Simulation summary

Q: What does AM05 give for PdAu2Sn2Sb2 (C2/m) (remark: doubtful: it includes the strain energy of another functional's geometry)?
A: The formation energy is -0.2 eV per atom.

Q: What does HSE06 give for Au6 Hf1 Pd2 (C2/m) (remark: doubtful: it includes the strain energy of another functional's geometry)?
A: The formation energy is -0.4 eV per atom.

Q: What does r2SCAN give for Cu19 Pd1 (P4/mmm)?
A: The formation energy is 0.0 eV per atom.

Q: What does PET-MAD-S 1.6 (machine-learned potential) give for As1 Fr1 Zn1 (P-6m2)?
A: The formation energy is -0.5 eV per atom.

Task: estimate the HSE06 result for Gd1 In1 Pd4 (F-43m) (remark: doubtful: it includes the strain energy of another functional's geometry).
Answer: formation energy -0.8 eV per atom

Q: What does SevenNet-0 (machine-learned potential) give for Ag1 Gd1 Si1 (P-62m)?
A: The formation energy is -0.6 eV per atom.

Task: estimate the r2SCAN result for Ca1 Ge2 O5 (P-1).
Answer: formation energy -2.3 eV per atom

Q: What does PBEsol+D3(BJ) give for dialuminum triselenide (Al2Se3) (I41md) (remark: doubtful: it includes the strain energy of another functional's geometry)?
A: The formation energy is -0.7 eV per atom.
Experimentally, Al2Se3 (phase not stated) has a formation enthalpy of -135 kcal/mol (298 K).

Task: estimate the MS1 result for In1 Sn2 Te3 (P-3m1) (remark: doubtful: it includes the strain energy of another functional's geometry).
Answer: formation energy -0.2 eV per atom

Q: What does AM05 give for Ag6AsPS6 (R3) (remark: doubtful: it includes the strain energy of another functional's geometry)?
A: The formation energy is 0.0 eV per atom.

Q: What does SevenNet-l3i5 (machine-learned potential) give for NaZnAsO4 (I-4)?
A: The formation energy is -1.5 eV per atom.

Q: What does PBEsol give for Ca3Pt3NiPd2Ge6 (F222)?
A: The formation energy is -0.7 eV per atom.

Task: estimate the HSE06 result for TiAl5 (C2/m) (remark: doubtful: it includes the strain energy of another functional's geometry).
Answer: formation energy -0.1 eV per atom

Task: estimate the rev-vdW-DF2 result for Mn1 Pt1 Se4 (P2/m).
Answer: formation energy -0.4 eV per atom

Task: estimate the rev-vdW-DF2 result for Ge2 Se1 Te1 (Pmc21).
Answer: formation energy -0.1 eV per atom

Q: What does SevenNet-l3i5 (machine-learned potential) give for Al1 Cu1 Sc2 (P4/mmm)?
A: The formation energy is -0.4 eV per atom.

Task: estimate the PBEsol result for B2Al8P2SbAs7 (Pm).
Answer: formation energy -0.2 eV per atom

Q: What does PET-OMat-S (machine-learned potential) give for Al3 Fe1 La3 Si2 (P-62m)?
A: The formation energy is -0.5 eV per atom.

Task: estimate the PBEsol+D3 result for As2 Na3 Sb1 Sr3 (P-62m) (remark: doubtful: it includes the strain energy of another functional's geometry).
Answer: formation energy -1.0 eV per atom

Q: What does MACE-MPA-0 (machine-learned potential) give for Mo1 Se6 W1 (Amm2) (remark: doubtful: it includes the strain energy of another functional's geometry)?
A: The formation energy is 0.0 eV per atom.

Q: What does r2SCAN give for Al8 Hf1 Mn4 Sc1 (P4/mmm) (remark: doubtful)?
A: The formation energy is -0.3 eV per atom.

Task: estimate the LDA result for Ge2 Ni6 Si2 Ti1 (Amm2) (remark: doubtful: it includes the strain energy of another functional's geometry).
Answer: formation energy -0.6 eV per atom

Q: What does LDA give for Na3Bi (P-3c1) (remark: doubtful: it includes the strain energy of another functional's geometry)?
A: The formation energy is -0.4 eV per atom.
When Na3Bi (P63/mmc) is measured, the formation enthalpy is -190.5 kJ/mol.

Task: estimate the MACE-MPA-0 (machine-learned potential) result for C1 Na1 Np1 O5 (Pmn21).
Answer: formation energy -2.4 eV per atom
As measured, it has a formation enthalpy of -1886 kJ/mol (298.15 K, solution calorimetry in 1.00 M HCl).